{"formula": "cobalt aluminide (CoAl)", "sg": "R-3m, #166", "xc": "GGA-PBEsol", "mean atomic volume [Å³/atom]": 12}
{"formula": "Ga2PAs", "sg": "Cmm2, #35", "xc": "GFN1-xTB (tight binding)", "mean atomic volume [Å³/atom]": 23}
{"formula": "zirconium dioxide (ZrO2)", "sg": "P42/nmc, #137", "case": "-1.5% uniaxial strain parallel to [001]", "xc": "rigid-ion Morse (force field)", "remark": "doubtful: this method may have relaxed the cell to another structure than the given one", "mean atomic volume [Å³/atom]": 11, "experimental value": "unstrained ZrO2 (P42/nmc): volume = 11.13 Å³/atom (diffraction)"}
{"formula": "platinum ditelluride (PtTe2)", "sg": "Pa-3, #205", "xc": "r²SCAN", "mean atomic volume [Å³/atom]": 25, "experimental value": "PtTe2 (P-3m1): volume = 24.43 Å³/atom (diffraction)"}
{"formula": "niobium tungsten selenide (NbW3Se8)", "sg": "Pmm2, #25", "case": "-2% uniaxial strain parallel to [100]", "xc": "GFN1-xTB (tight binding)", "mean atomic volume [Å³/atom]": 18}
{"formula": "Al4As3Sb", "sg": "Cm, #8", "case": "+1% isotropic strain within the (010) plane", "xc": "SevenNet-l3i5+D3(BJ) (machine-learned potential)", "mean atomic volume [Å³/atom]": 25}
{"formula": "Ga2AlPAs2", "sg": "Imm2", "case": "-0.5% biaxial strain in the (001) plane", "xc": "GGA-PBE", "mean atomic volume [Å³/atom]": 23}
{"formula": "WMoN2", "sg": "P3m1", "case": "+0.75% uniaxial strain along [0001]", "xc": "r²SCAN", "mean atomic volume [Å³/atom]": 12}
{"formula": "ruthenium nickel silicide (RuNi2Si6)", "sg": "P-3m1, #164", "case": "+1.6% isotropic strain within the (0001) plane", "xc": "GGA-PBEsol", "mean atomic volume [Å³/atom]": 14}
{"formula": "C11b molybdenum disilicide", "xc": "PET-MAD-S 1.6 (machine-learned potential)", "mean atomic volume [Å³/atom]": 13, "experimental value": "volume = 13.42 Å³/atom (diffraction)"}
{"formula": "Mg2ZnHgSTe3", "sg": "Pmm2, #25", "case": "+1% isotropic strain within the (001) plane", "xc": "GGA-PBEsol", "mean atomic volume [Å³/atom]": 29}
{"formula": "In2AlAsSb2", "sg": "Pm, #6", "xc": "r2SCAN+SOC", "mean atomic volume [Å³/atom]": 31}
{"formula": "HfV3O8", "sg": "Immm", "xc": "r²SCAN", "mean atomic volume [Å³/atom]": 10}
{"formula": "β-tridymite SiO2", "sg": "P63/mmc", "case": "at 4 GPa", "xc": "non-SCC DFTB (tight binding)", "mean atomic volume [Å³/atom]": 16, "experimental value": "SiO2 (P63/mmc) at ambient pressure: volume = 15.23 Å³/atom (diffraction)"}
{"formula": "GeBiGa3Te7", "sg": "P3m1, #156", "xc": "rVV10", "mean atomic volume [Å³/atom]": 30}
{"formula": "rock-salt hafnium carbide", "xc": "CHGNet 0.3.0 (machine-learned potential)", "mean atomic volume [Å³/atom]": 13}
{"formula": "cubic SrTiO3", "sg": "Pm-3m", "case": "-0.5% biaxial strain in the (001) plane", "xc": "SevenNet-l3i5+D3(BJ) (machine-learned potential)", "mean atomic volume [Å³/atom]": 12, "experimental value": "unstrained SrTiO3 (Pm-3m): volume = 11.85 Å³/atom (diffraction)"}
{"formula": "GaInAsSb", "sg": "R3m, #160", "case": "+1.5% uniaxial strain parallel to [0001]", "xc": "SevenNet-0 (machine-learned potential)", "mean atomic volume [Å³/atom]": 30}
{"formula": "fluorite-type cobalt disilicide", "sg": "Fm-3m, #225", "xc": "GGA-PBE", "mean atomic volume [Å³/atom]": 13, "experimental value": "volume = 12.87 Å³/atom (diffraction)"}
{"formula": "TiTaWMo", "sg": "Cmm2", "xc": "WC", "mean atomic volume [Å³/atom]": 16}
{"formula": "silver indium niobium oxide (AgInNb2O7)", "sg": "I-4m2, #119", "case": "2.5 GPa", "xc": "DFT-LDA", "mean atomic volume [Å³/atom]": 13}
{"formula": "Ti2WSi2Ge4", "sg": "C2, #5", "xc": "GGA-PBEsol", "mean atomic volume [Å³/atom]": 15}
{"formula": "germanium difluoride (GeF2)", "sg": "Pnma, #62", "xc": "rev-vdW-DF2", "mean atomic volume [Å³/atom]": 16, "experimental value": "GeF2 (P212121): volume = 16.73 Å³/atom (diffraction)"}
{"formula": "Hf3SnO8", "sg": "P-4m2", "case": "at 12 GPa", "xc": "MACE-MPA-0 (machine-learned potential)", "mean atomic volume [Å³/atom]": 11}
{"formula": "HZO (HfZrO4)", "sg": "Pban, #50", "xc": "GGA-PBE", "mean atomic volume [Å³/atom]": 11}
{"formula": "TaNb4N5", "sg": "C2/m", "case": "at 15 GPa", "xc": "r²SCAN", "mean atomic volume [Å³/atom]": 10}
{"formula": "Ba2TiNbO6", "sg": "P4/mmm", "xc": "GGA-PBE", "mean atomic volume [Å³/atom]": 14}
{"formula": "FeCo3Ni", "sg": "R3m", "xc": "PET-OMat-S (machine-learned potential)", "mean atomic volume [Å³/atom]": 11}
{"formula": "KBiHf2O6", "sg": "C2/m", "xc": "r2SCAN+D3(BJ)", "mean atomic volume [Å³/atom]": 18}
{"formula": "Pd", "sg": "Fm-3m", "case": "at 5 GPa", "xc": "GFN1-xTB (tight binding)", "mean atomic volume [Å³/atom]": 15, "experimental value": "Pd (Fm-3m) at ambient pressure: volume = 14.75 Å³/atom (diffraction)"}
{"formula": "TiCo2Al intermetallic", "sg": "P4/mmm, #123", "case": "-0.8% uniaxial strain parallel to [001]", "xc": "SevenNet-0 (machine-learned potential)", "mean atomic volume [Å³/atom]": 12}
{"formula": "CoPdNi2", "sg": "C2/m", "case": "+2% uniaxial strain along [100]", "xc": "PET-OMat-S (machine-learned potential)", "mean atomic volume [Å³/atom]": 12}